First-principles data

Within PET-OMat-S+D3(BJ) (machine-learned potential), orthorhombic Br1 Cl1 N2 Ti2 (Pmm2) is found to have a volume per atom of 17.2 A^3/atom.

orthorhombic Al3 As1 In3 P3 Sb2 (Aem2) was studied in PET-MAD-S 1.6 (machine-learned potential), where its volume per atom equals 25.9 A^3/atom.

Within non-SCC DFTB (tight binding), β-tridymite SiO2 (P63/mmc) (-2% biaxial strain in the (11-20) plane) is found to have a volume per atom of 15.9 A^3/atom. In experiments on unstrained SiO2 (P63/mmc), the volume is 15.23 Å³/atom (diffraction).

Within PET-OMat-S (machine-learned potential), tetragonal Al1 Cu3 Fe1 Pd3 (P-4m2) (+1.6% biaxial strain in the (001) plane) is found to have a volume per atom of 13.7 A^3/atom.

Within DFT-LDA, Hf2RuNiSi2 (R-3m) is found to have a volume per atom of 16.6 A^3/atom.

Within MACE-MPA-0 (machine-learned potential), ScGaN2 (I41/amd) is found to have a volume per atom of 10.7 A^3/atom.

tetragonal O6 Pb2 Ru1 Sn1 (P4/mmm) (at 15 GPa) was studied in MACE-MPA-0 (machine-learned potential), where its volume per atom equals 12.4 A^3/atom.

cubic Cu3 Pt1 (Pm-3m) was studied in EAM (force field), where its volume per atom equals 11.8 A^3/atom.

orthorhombic Fe1 Mn1 Ni2 (Pmm2) was studied in DFT (PBEsol), where its volume per atom equals 10.6 A^3/atom.

Within rVV10, hexagonal C2 Nb1 Si1 (P63mc) is found to have a volume per atom of 12.7 A^3/atom.

Within DFT (PBE), monoclinic Al1 Lu1 O3 (C2/m) is found to have a volume per atom of 13.2 A^3/atom.

trigonal Hf2 N3 V1 (P-3m1) (+1.2% biaxial strain in the (11-20) plane) was studied in r2SCAN meta-GGA, where its volume per atom equals 10.8 A^3/atom.